Simulation summary

Crystal; Symmetry; Functional; Volume [Å³/atom]; experiment
PbRb2GeCl6; P1; r2SCAN+rVV10; 31; -
VCr3Ni12 intermetallic; P4/mmm; r²SCAN; 11; -
barium cerium oxide (BaCeO3); Pnma; r²SCAN; 17; volume 17.11 Å³/atom (diffraction)
cesium neptunium oxide (Cs2NpO4); I4/mmm; r2SCAN+U; 20; -
AgGa6Al intermetallic; P-1; r²SCAN; 19; -
MgHfRh2; P4/mmm; r²SCAN; 16; -
Hf6ZrTi2 intermetallic; P6/mmm; r²SCAN; 21; -
strontium rhodium fluoride (Sr2RhF7); P21/c; r²SCAN; 14; -
nickel palladium germanide (NiPdGe2); P21/m; r²SCAN; 15; -
Ca2AuSn intermetallic; P4/mmm; r²SCAN; 26; -
SrPd; P63/mmc; r²SCAN; 28; -
chromium tantalum sulfide (CrTa2S6); C2/m; r2SCAN+rVV10; 20; -